Simulation summary

C2 Ga1 K1 O6 (R3̄) by SevenNet-0 (machine-learned potential) => Voigt–Reuss–Hill shear modulus 26.57 GPa, VRH Young's modulus 67.71 GPa, C11 139.1 GPa, C12 36.65 GPa, C13 29.18 GPa, C33 46.77 GPa
BCl3 (P63/m), at 3 GPa by HSE06+D3 => calculated band-gap energy 5.72 eV
MgAgI3 (R-3) by PBEsol => m_e* 0.23 m_0
LaPtSi (I41md), -1.5% biaxial strain in the (001) plane, other dimensions held by PBEsol => N(E) within ~0.2 eV of E_F 0.639 states/eV per atom, total energy per atom referenced to zero strain 7.743 meV per atom, average in-plane stress (tensile positive) -3.941 GPa
CaThI2Br4 (C2) by PET-MAD-S 1.6+D3(BJ) (machine-learned potential) => Voigt–Reuss–Hill shear modulus 8.93 GPa, VRH Young's modulus 21.90 GPa, maximum phonon frequency at Γ (simulation cell) 205.6 cm-1, CaThI₆–CaThBr₆ mixing energy (C2/m endmembers as reference) -5.852 meV per atom, Voigt-Reuss-Hill Poisson ratio ν_VRH 0.226
molybdenum(III) oxide (R3̄c), +0.5% strain applied along the [112̄0] axis by PET-MAD-S 1.6 (machine-learned potential) (remark: without LO-TO splitting) => ω_max(Γ) 660 cm-1
AlB2-type niobium diboride (P6/mmm), (101̄0)-plane biaxial strain: +1.6%, cell clamped out of plane by PBEsol => N(E) within ~0.2 eV of E_F 0.350 states/eV per atom, mean Fermi velocity ⟨v_F⟩ 8.032 10⁵ m/s, total energy per atom referenced to zero strain 9.287 meV per atom, average in-plane stress (tensile positive) 11.00 GPa
As2 Be1 In2 P2 Sn1 (C2), at p = 2 GPa by HISS+SOC => lowest optical-branch frequency at the BZ center (negative for an imaginary mode) 80.24 cm-1
In2 Pd1 Pt1 Ti2 Zn2 (P4̄m2) by HISS (remark: without LO-TO splitting) => ω_max(Γ) 248 cm-1
MgZrIrAl (F-43m), on the lattice of MgZrIrIn by HSE06 => calculated direct gap E_g,dir 1.812 eV
Ge1 Sb1 Si1 (P3̄m1) by optPBE-vdW => E_f 0.26 eV/atom
Hf1 N1 Zr2 (Immm) by LAK => N(E) within ~0.2 eV of E_F 0.415 states/eV per atom, mean Fermi velocity ⟨v_F⟩ 4.429 10⁵ m/s
Ca1 Cu1 Sr2 (P4mm) by HSE06 => calculated band-gap energy 0.00 eV
ZrAgZn2 (Fm-3m) by mBEEF => calculated band-gap energy 0.00 eV
Ge1 In2 Sn1 Sr3 (Imm2) by HSE06 (remark: without LO-TO splitting) => ω_max(Γ) 194 cm-1
Ac1 Cs1 Se1 Te1 (R3m), -0.8% strain applied along the [0001] axis by PBEsol (remark: without LO-TO splitting) => ω_max(Γ) 129 cm-1
Al1 Ga1 N2 Sc6 (Fm3̄m) by rSCAN => N(E) within ~0.4 eV of E_F 0.433 states/eV per atom
Cd1 Cl6 K1 Sb1 (P312) by r2SCAN (remark: without LO-TO splitting) => ω_max(Γ) 248 cm-1
In1 Se2 Y1 (R3̄m) by r2SCAN => Θ_D (elastic) 230.4 K
Ga2 Ge1 N4 Zn1 (Pm) by r2SCAN => crystallographic density D_x 6.074 g/cm3, average nearest-neighbour interatomic distance 1.891 Å, unit cell dimension a 5.183 Å, cell parameter along the b axis 3.158 Å, length of lattice vector c 5.570 Å, lattice angle β of the conventional cell 90.01 degrees
Ca1 Pb1 Se2 (R3̄m) by HSE06 => m_e* 0.22 m_0
Ge1 Hf1 O7 Si1 Sn1 (P1) by r2SCAN+D3(BJ)-ATM => hole effective mass m_h* harmonically averaged over directions 2.033 m_0, maximum phonon frequency at Γ (simulation cell) 958.0 cm-1
Au1 Cu1 Y2 (Fm3̄m) by vdW-DF-C09 => lowest optical-branch frequency at the BZ center (negative for an imaginary mode) 75.10 cm-1
Nb1 Sn1 Zr1 (I4/mmm) by r2SCAN+SOC => N(E) within ~0.4 eV of E_F 0.575 states/eV per atom
In2BNP2 (Cm) by r2SCAN (remark: doubtful: the gap is so narrow that the bands may be crossed or inverted) => calculated direct gap E_g,dir 0.194 eV
Co2PtPd (P4/mmm) by PBEsol+DMFT => highest long-lived on-site d-electron moment in the paramagnetic (PM) phase 1.724 μ_B, highest instantaneous on-site magnetic moment of the d electrons 1.940 μ_B
Ag1 Al1 Cd2 Te4 (I4̄2m), at p = 1.5 GPa by Hartree-Fock => calculated direct gap E_g,dir 7.626 eV
YCuAl5 (P4/mmm) by HSE06 => lowest optical-branch frequency at the BZ center (negative for an imaginary mode) 135.2 cm-1
Mo (Im-3m), -1.6% biaxial strain in the (110) plane by PBEsol+DMFT => calculated band-gap energy 0.00 eV; vs measured: unstrained Mo (Im-3m): band gap 0 eV (a metal, no gap)
Pt4 Sb4 Zr3 (I4̄2m) by PBEsol (remark: without LO-TO splitting) => ω_max(Γ) 233 cm-1
ZrFeIrIn (F-43m), on the lattice of TiFeIrIn by SOGGA => N(E) within ~0.2 eV of E_F 0.183 states/eV per atom, mean Fermi velocity ⟨v_F⟩ 2.759 10⁵ m/s, largest on-site spin moment 0.000 μ_B
Al1 P1 Se1 Zn1 (R3m), (0001)-plane biaxial strain: +2.4%, cell clamped out of plane by PBEsol => calculated direct gap E_g,dir 1.705 eV